Simulation summary

Within SevenNet-l3i5 (machine-learned potential), BiNaF2Br2 (space group No. 99) (-1% isotropic strain within the (001) plane) (remark: without LO-TO splitting) is found to have a top optical phonon of 270 cm⁻¹. AlGaCu2O4 (space group No. 164) was studied in WC, where its calculated band gap equals 1.35 eV. Measurements on CuAl0.5Ga0.5O2 (alloy, R-3m) find a band gap of 2.84 eV (optical absorption). HgCdSTe (space group No. 156) was studied in PET-OMat-S (machine-learned potential), where its energy of formation equals -0.28 eV per atom. Within PBEsol, ordered Ge0.25Si0.75O2 (space group No. 5) is found to have a volume of 14.8 Å³ per atom. Cd2HgS2Se (space group No. 156) was studied in PET-OMat-S (machine-learned potential), where its shear modulus (Hill average) equals 16.05 GPa, its Young's modulus (Hill average) equals 43.38 GPa, its elastic constant C11 equals 75.28 GPa, its elastic constant C12 equals 37.56 GPa, its elastic constant C13 equals 32.60 GPa and its elastic constant C33 equals 81.61 GPa. TiInO3 (space group No. 221) (using the LaTiO3 cell parameters) was studied in PBEsol, where its density of states within about 0.2 eV of the Fermi level equals 0.268 states/eV per atom. ordered GaTe0.25Se0.75 (space group No. 164) (strained +4.5% in shear between [11-20] and [0001]) was studied in rev-vdW-DF2, where its energy relative to the unstrained cell equals 1.257 meV/atom and its shear stress equals 0.305 GPa. Within optB88-vdW, a sheet of PdPtSe2S2 (remark: without LO-TO splitting) is found to have a top optical phonon of 400 cm⁻¹. C (space group No. 166) (-2% isotropic strain within the (0001) plane) was studied in LDA (remark: without LO-TO splitting), where its top optical phonon equals 1734 cm⁻¹. Experiment gives unstrained C (diamond, Fd-3m) a highest zone-centre phonon of 1332.3 cm⁻¹ (triply degenerate, only first-order mode, Raman). ordered HfS0.5Se1.5 (space group No. 156) was studied in LDA (remark: doubtful: it includes the strain energy of another functional's geometry), where its energy of formation equals -1.42 eV per atom. Ga2CdGeO6 (space group No. 164) was studied in PBE+D3(BJ), where its density equals 5.820 g/cm³, its mean distance to the nearest neighbour equals 1.928 Å, its lattice constant a equals 3.109 Å, its lattice constant c equals 14.33 Å and its mean distance from the Ge site to its 6 nearest neighbours equals 2.009 Å. Within LDA, NiCoPd2Ge2 (space group No. 187) is found to have a density of states within about 0.2 eV of the Fermi level of 0.594 states/eV per atom. Within PBEsol0, ordered SnS1.4Se0.6 (space group No. 156) (P3m1 chemical order, 10% hetero-pairs) is found to have a calculated band gap of 1.86 eV. When SnS1.4Se0.6 (alloy, P-3m1) is measured, the band gap is 1.8 eV (indirect absorption edge at 5-300 K). β-ZnPd (space group No. 123) was studied in PET-OMat-S (machine-learned potential), where its elastic constant C44 equals 73.99 GPa, its Poisson's ratio (Hill average) equals 0.336, its longitudinal speed of sound in a polycrystal equals 4.586 km/s, its transverse speed of sound in a polycrystal equals 2.280 km/s and its elastic Debye temperature equals 312.7 K. Within PBEsol, an ultrathin sheet of GaAl2In3Se4Te2 (uniaxial ε = +1.5% along the shortest lattice translation) is found to have an ionization potential of 5.68 eV. Within PBE+D3(BJ), Nb2O5 (space group No. 11) (uniaxial strain ∥ [100]: +2.4%, transverse dimensions constant) (remark: doubtful) is found to have a hole mass (harmonic mean over directions) of 2.339 m_e.